Calculated properties

Compound	Symmetry	System	Functional	Remark	Result	experiment
CaAl2Si2	P-3m1	-	LDA	doubtful: it includes the strain energy of another functional's geometry	E_form -0.35 eV per atom	-
MoN	-	slab cut parallel to the (11-20) plane, approximately 7 Å thick, with V on the outermost Mo sites	PBE	-	calculated electronic band gap 0.00 eV	-
Hf2CN	C2/m	-	PBE	-	unit-cell parameter a 10.79 Å; length of lattice vector b 3.256 Å; cell length c 5.635 Å; D_calc 13.05 g cm⁻³; mean NN distance 2.285 Å; β (conventional cell) 100.0 degrees	-
Ag2CuSn	P21/m	-	PBE	-	volume per atom 17.9 Å3/atom	-
TaNb2N3	R32	-	PBE	-	unit-cell parameter a 5.123 Å; cell length c 8.664 Å; D_calc 10.34 g cm⁻³; mean NN distance 2.231 Å; shortest interatomic distance 2.230 Å	-
B1 KF	-	(110) face, t_film = 5.6 Å	PBE+D3(BJ)	doubtful: it includes the strain energy of another functional's geometry	surface energy per unit area 0.58 J/m²	-
HfO2	-	slab cut parallel to the (100) plane, thickness: approx. 9 Å	revTPSS	-	CBM depth below vacuum 1.60 eV	-
WMo	Cmmm	(100) face, t_film = 9.5 Å	rVV10	-	density of electronic states g(E) within roughly 0.2 eV on either side of the Fermi level 1.045 states/eV per atom	-
VPtNi	Imm2	(010) surface, 5.5 Å film	PBE	-	mean NN distance 2.517 Å; geometric slab thickness excluding atomic radii 3.699 Å; shortest interatomic distance 2.494 Å	-
hcp Ru	P63/mmc	-	PBE	-	volume per atom 13.7 Å3/atom	volume 13.57 Å³/atom (diffraction)
Ti3Co3Ge2Si	P3	neutral C in an interstitial position (C_i), 27-atom cell, chemical potentials of the pure elements	r2SCAN	doubtful: it includes the strain energy of another functional's geometry	formation energy E_f 1.00 eV	-
Sc2InY2N5	Immm	-	PET-MAD-S 1.6 (machine-learned potential)	-	E_form -1.64 eV per atom	-
AgP2	P21/c	(001) face, t_film = 7.1 Å	PBEsol	doubtful: the gap is so narrow that the bands may be crossed or inverted	calculated lowest direct band-gap energy E_dir 0.228 eV	-
GaSe	P63/mmc	(11-20) surface, 3.8 Å film	PBE	-	density of electronic states g(E) within roughly 0.4 eV on either side of the Fermi level 0.418 states/eV per atom	-
AlBAs2	R3m	(11-20) face, t_film = 9.2 Å	PBE	-	surface energy per unit area 0.52 J/m²	-
GaAlP2	P3m1	(11-20) face, t_film = 11.5 Å	LDA	-	CBM depth below vacuum 4.15 eV	-